C6H7N3OS (space group P21/c) by PET-OMAD-S+D3(BJ) (machine-learned potential) → atomic volume 10 Å3/atom; vs observed: volume 9.96 Å³/atom (294 K, diffraction)
Hf2Cu2PbSiAs2 (space group P-4m2) by PBEsol → bulk modulus B 126 GPa
Ir2Bi5O12 (space group C2/m), +2.25% [001]/[010] shear strain by LDA → calculated bandgap 0.0 eV
Ba4Ta2O9 (space group P63/m), -2.4% axial strain in the [1-100] direction by r2SCAN → lowest Γ-point phonon frequency excluding acoustic modes (imaginary reported as negative) 36.97 1/cm, mean electronic dielectric constant ε∞ 3.640, n_avg (long-wavelength limit, mean over directions) 1.908